1. ScGeH [Cmcm, No. 63]: DFT (r2SCAN) energy of formation -0.64 eV/atom
2. SrAgSb [P6₃/mmc, No. 194]: DFT (r2SCAN) energy of formation -0.88 eV/atom
3. Li₂Mg₂Hg₅Cd [P4/mmm, No. 123]: DFT (r2SCAN) energy of formation -0.26 eV/atom
4. HfTiH3 [Cmmm]: DFT (r2SCAN) energy of formation -0.49 eV/atom
5. Cu2ZnSiS4 [Pmn21]: hybrid DFT (HSE06) energy of formation -0.70 eV/atom
6. FeIr₃ [P4/mmm, No. 123]: DFT (r2SCAN) energy of formation -0.06 eV/atom
7. L21 Ni₂HfAl: DFT (r2SCAN) energy of formation -0.64 eV/atom; vs lab value: formation enthalpy = -232.8 kJ/mol, or -0.6032 eV/atom (high-temperature direct synthesis calorimetry)
8. BaVN₂ [Cmce, No. 64]: DFT (r2SCAN) energy of formation -1.29 eV/atom
9. LiSbSe₂ [Fdd2, No. 43]: hybrid DFT (HSE06) energy of formation -0.69 eV/atom
10. ScTi₂Nb₃In₂ [P4/mmm, No. 123]: r2SCAN+rVV10 energy of formation -0.24 eV/atom
11. TlMg₂TaO₆ [R3, No. 146]: DFT (r2SCAN) energy of formation -2.48 eV/atom
12. K2LiAlH3F3 [R-3m]: r2SCAN+rVV10 energy of formation -1.96 eV/atom
13. ReCoP [Pnma, No. 62]: BEEF-vdW energy of formation -0.30 eV/atom
14. BaMnAsF [P4/nmm, No. 129]: DFT (r2SCAN) energy of formation -2.22 eV/atom
15. Hg6Sb4O5Br8 [C2/c]: DFT (r2SCAN) energy of formation -0.85 eV/atom
16. Ag₂PbHgCl₆ [R3̄, No. 148], spin-paired calculation: r2SCAN+rVV10 energy of formation -0.90 eV/atom